Computed values

A neutral Ba vacancy in Ba2MgAu4Zn3 (P-4m2) (30-atom cell) was studied in r2SCAN+D3(BJ), where its electronic DOS in a window of about ±0.4 eV centered on the Fermi energy equals 0.446 states/eV per atom. Within DFT (PBEsol), substitutional Ca on the Ba site in barium niobium oxide Ba₂Nb₅O₉ (No. 123) (1 of 4 replaced) is found to have a substitutional energy of 0.90 eV. As substituting for Si (site 7 of 10) in SnGeSi10 (Pmm2) (1 in 20) was studied in r2SCAN meta-GGA, where its substitutional energy equals 0.45 eV. Within DFT (PBEsol), a neutral Ni vacancy in Rh4Ni (I4/mmm) (25-atom cell) is found to have an electronic DOS in a window of about ±0.4 eV centered on the Fermi energy of 1.504 states/eV per atom. intermetallic Sc₃RhCu₂ (No. 164) was studied in DFT (PBEsol), where its atomic volume equals 16.4 Å³ per atom. Within PET-MAD-S 1.6 (machine-learned potential), KNaPH (P3m1) is found to have a bulk modulus B_0 of 20 GPa. Within r2SCAN meta-GGA, the (100) surface of BeCu2Br4 (I-42m) (8.4 Å film) is found to have an E_vac − E_CBM of 2.99 eV. Within WC, a (0001)-oriented film of intermetallic VSn₂ (thickness of about 7 Å, with substitution of the outermost Sn by Pb) is found to have a calculated band gap of 0.00 eV. the intermetallic Ni₃Cu (100) surface (No. 44) (film thickness 4.9 Å) was studied in r2SCAN meta-GGA, where its surface energy γ equals 2.32 J m-2. Within HSE06+D3(BJ), TaPt2Se5Te (Cm) is found to have an electronic DOS in a window of about ±0.4 eV centered on the Fermi energy of 0.179 states/eV per atom. the strontium calcium nickel boride Sr₂CaNi₇B₂ (No. 12) was studied in HSE06 hybrid DFT, where its electronic DOS in a window of about ±0.4 eV centered on the Fermi energy equals 0.233 states/eV per atom. Within r2SCAN meta-GGA, MoWCoNi2Si4 (Cm) is found to have a bulk modulus B_0 of 195 GPa. Sr₃CoC₃PN₂ (No. 6) was studied in HSE06 hybrid DFT, where its atomic volume equals 19.2 Å³ per atom. ordered ZrAuAl₀.₂₅Ga₀.₇₅ (No. 215) was studied in r2SCAN meta-GGA, where its Voigt–Reuss–Hill shear modulus equals 55.79 GPa, its aggregate Young's modulus Y (VRH) equals 146.2 GPa, its mixing energy relative to ZrAuGa and ZrAuAl in the F4̄3m structure equals -0.322 meV/atom, its ν_H equals 0.310, its v_L (polycrystal) equals 4.658 km/s and its polycrystalline transverse sound velocity equals 2.443 km/s. Within r2SCAN meta-GGA, the (001) facet of barium platinum germanide BaPtGe (No. 198) (film thickness 6.7 Å) is found to have a workfunction of 2.90 eV. Within SOGGA, the intermetallic Ti₂Pd₂In (100) surface (No. 127) (film thickness 14.7 Å) (remark: doubtful: it includes the strain energy of another functional's geometry) is found to have a surface energy γ of 2.06 J m-2. Within GAM, the (010) facet of chromium nitride Cr₄N (No. 43) (film thickness 9.2 Å) is found to have a workfunction of 3.67 eV. Within MACE-MPA-0 (machine-learned potential), the (100) facet of silver cadmium aluminum oxide AgCd₂AlO₄ (No. 121) (film thickness 12.6 Å) is found to have a surface energy γ of 1.02 J m-2. A (101̄0)-oriented film of intermetallic Hf₆ZnSn₂ (thickness ≈ 13 Å, indices referred to the ordered cell, Pb substituted for the outermost Sn) was studied in DFT (PBEsol), where its mean nearest-neighbor separation equals 2.804 Å, its thickness between the outermost atoms equals 11.57 Å and its substituent–host NN distance in the slab equals 2.942 Å. Within r2SCAN+SOC, La₂SbO₂ (No. 139) is found to have an electronic DOS in a window of about ±0.2 eV centered on the Fermi energy of 0.174 states/eV per atom. ferroelectric LiTaO3 (R3c) was studied in B3PW91, where its calculated largest gap near E_F equals 5.648 eV and its calculated E_LUMO − E_HOMO equals 5.648 eV. When it is measured, the band gap is 4.71 eV (UV absorption edge). FeAu3Al2 (P4/mmm) was studied in PBEsol+DMFT, where its long-time d-shell moment in the paramagnet (maximum over sites) equals 2.581 μ_B and its largest unscreened (instantaneous) d-shell local moment equals 2.737 μ_B. FeCoAl12 (Amm2) was studied in r2SCAN meta-GGA, where its unit-cell parameter a equals 8.641 Å, its b equals 7.380 Å and its unit cell dimension c equals 6.409 Å. the zirconium ruthenium aluminum carbide Zr₄RuAlC₂ (No. 187) was studied in r2SCAN meta-GGA, where its formation energy per atom equals -0.67 eV per atom.